Simulation summary

r2SCAN+D3(BJ)-ATM gives ZnVO3 [Cmcm] a largest single-site spin moment (m_max) of 0.793 μB.
PBEsol+SOC gives trigonal DyNi2O6 [No. 162] a largest single-site spin moment (m_max) of 4.915 μB and a largest magnitude of the atomic orbital moment μ_L of 2.161 μB.
DFT-HSE06 predicts that MnO [P63mc] (remark: not the ground state) has a largest single-site spin moment (m_max) of 4.316 μB. As measured, MnO (Fm-3m) has an ordered moment of 4.58 μB (for Mn).
SOGGA gives FeAs2O [Pmc21] (-3.6% uniaxial strain along [100], other dimensions held) a largest single-site spin moment (m_max) of 3.039 μB.
N12-SX gives triclinic MnSnF6 [No. 2] (remark: not the ground state) a largest single-site spin moment (m_max) of 4.611 μB.
DFT-r2SCAN gives triclinic manganese tungstate (MnWO4) [No. 2] (remark: not the ground state; doubtful: two programs disagree under PBEsol) a largest single-site spin moment (m_max) of 4.286 μB. As measured, MnWO4 (wolframite, monoclinic P2/c) has an ordered moment of 4.5 μB (for Mn, 9 K, neutron diffraction).
WC gives cubic TiCu7 [No. 225] (fixed TiIr7 cell) (remark: doubtful) a largest single-site spin moment (m_max) of 0.587 μB.
HISS gives trigonal HfV3S3Se5 [No. 156] (fixed HfSn3S3Se5 cell) a largest single-site spin moment (m_max) of 2.108 μB.
LDA+U gives tetragonal EuAgTeF [No. 129] (fixed EuAgSeF cell) a largest single-site spin moment (m_max) of 6.745 μB.
DSH gives rhombohedral TlFeB2O6 [No. 148] (fixed InFeB2O6 cell) a largest single-site spin moment (m_max) of 4.399 μB.
DFT-r2SCAN gives rhombohedral NiSnF6 [No. 148] (-2% uniaxial deformation along [0001]) a largest single-site spin moment (m_max) of 1.772 μB, a strain energy per atom of 0.991 meV per atom and a uniaxial stress σ (positive in tension) of -1.197 GPa.
MVS gives KFe2IO6 [R3] a largest single-site spin moment (m_max) of 3.994 μB.
HSE06+D3(BJ) predicts that rhombohedral chromium silicon telluride (CrSiTe3) [No. 148] (+0.8% uniaxial deformation along [1-100]) has a largest single-site spin moment (m_max) of 3.365 μB. Experiment gives unstrained CrSiTe3 (layered rhombohedral, R-3) an ordered moment of 2.86 μB (single crystal, for Cr, 2 K, dc magnetization).
DFT-PBEsol gives cubic Ba2MnTeO6 [No. 225] (-1.5% equibiaxial strain in (001)) (remark: not the ground state) a largest single-site spin moment (m_max) of 4.035 μB, a strain energy per atom of 3.434 meV per atom and an average of the two in-plane principal stresses (tension taken as positive) of -2.930 GPa. When unstrained Ba2MnTeO6 (Fm-3m) is measured, the ordered moment is 4.34 μB (for Mn, 2.1 K, neutron powder diffraction).
DD-r2SCANH gives hexagonal GdCuO2 [No. 194] a largest single-site spin moment (m_max) of 6.947 μB.
AM05+U+SOC gives orthorhombic CoSiSO2 [No. 26] (external pressure of 4 GPa) a largest single-site spin moment (m_max) of 2.533 μB and a largest magnitude of the atomic orbital moment μ_L of 0.138 μB.
sX-LDA gives tetragonal Cs2NiF5 [No. 123] (-2.4% uniaxial deformation along [001]) a largest single-site spin moment (m_max) of 1.233 μB.
DFT-r2SCAN gives rhombohedral LiFeHf2O6 [No. 146] a largest single-site spin moment (m_max) of 4.069 μB.
SCAN+rVV10 gives MgVO3 [Cmcm] (-2% uniaxial strain along [001]) a largest single-site spin moment (m_max) of 1.013 μB.
DFT-r2SCAN gives rhombohedral Ba2OsBiO6 [No. 148] (external pressure of 1.5 GPa) (remark: not the ground state) a largest single-site spin moment (m_max) of 1.623 μB.
DFT-r2SCAN predicts that rhombohedral cobalt(II) oxide (CoO) [No. 160] has a largest single-site spin moment (m_max) of 2.376 μB. When CoO (Fm-3m) is measured, the ordered moment is 3.8 μB (for Co, bulk).
DFT-HSE06 gives orthorhombic barium cuprate (BaCuO2) [No. 63] a largest single-site spin moment (m_max) of 0.636 μB.
DFT-r2SCAN predicts that Ca2Au2CoNiP4 [C222] (remark: doubtful: two programs disagree under PBEsol) has a largest single-site spin moment (m_max) of 1.521 μB.
DD-r2SCANH predicts that monoclinic gadolinium pyrosilicate (Gd2Si2O7) [No. 12] (external pressure of 20 GPa) has a largest single-site spin moment (m_max) of 6.928 μB.